moncheite (platinum ditelluride) by GGA-PBEsol -> volume per atom 24.3 Å^3/atom [experiment: volume = 24.43 Å³/atom (diffraction)]
BaCaNb₂O₆ (P4/mmm, no. 123) by GGA-PBE -> volume per atom 13.5 Å^3/atom
HfZrSi₂O₈ (I4̄m2, no. 119), [100] axis strained uniaxially by -2.4% by GGA-PBE -> volume per atom 10.9 Å^3/atom
ZnInGaTe₄ (C2, no. 5), -3% (001) biaxial strain by r²SCAN -> volume per atom 30.9 Å^3/atom
Au2GeS3 (Imm2) by GGA-PBEsol -> volume per atom 21.4 Å^3/atom
MnPtNi₆ (Pmm2, no. 25) by MACE-MPA-0 (machine-learned potential) -> volume per atom 11.8 Å^3/atom
rock-salt YbSe (Fm-3m) by PBE+D3(BJ)-ATM -> volume per atom 24.0 Å^3/atom [experiment: volume = 22.67 Å³/atom (diffraction)]
ordered MgS₀.₆Te₀.₄ (I4̄m2, no. 119) by PET-OMat-S (machine-learned potential) -> volume per atom 27.1 Å^3/atom